Calculated properties

When CsCl-type NaH is calculated with DFT-r2SCAN, the volume per atom is 12.6 Å3/atom. In experiments on NaH (Fm-3m), the volume is 14.53 Å³/atom (diffraction).

We ran DFT-HSE06 on CaSiF6 (R-3) and found that its volume per atom is 15.1 Å3/atom.

We ran DFT-r2SCAN on ErSbO4 (P21/c) and found that its volume per atom is 12.2 Å3/atom.

We ran DFT-r2SCAN on LaIrGe3 (I4mm) and found that its volume per atom is 20.1 Å3/atom.

We ran r²SCAN+U on KNiO2 (C2/m) and found that its volume per atom is 17.2 Å3/atom.

We ran DFT-PBE on Tl3SbS4 (P-1) and found that its volume per atom is 31.5 Å3/atom. Measurements on Tl3SbS4 (P1) find a volume of 27.74 Å³/atom (diffraction).

We ran DFT-r2SCAN on InAl3Te6 (P1) and found that its volume per atom is 33.9 Å3/atom.

When Sr2NiMoO6 (I4/m) is calculated with DFT-r2SCAN, the volume per atom is 12.1 Å3/atom. When it is measured, the volume is 12.16 Å³/atom (diffraction).

We ran DFT-r2SCAN on OsCl4 (Cmmm) and found that its volume per atom is 25.1 Å3/atom.

We ran DFT-PBE on alpha-quartz SiO2 and found that its volume per atom is 13.4 Å3/atom. When it is measured, the volume is 12.58 Å³/atom (diffraction).

We ran DFT-r2SCAN on Ca2ScRuO6 (P21/c) and found that its volume per atom is 11.8 Å3/atom.

When Na2WTcO6 (P2/c) is calculated with r²SCAN+U, the volume per atom is 11.3 Å3/atom.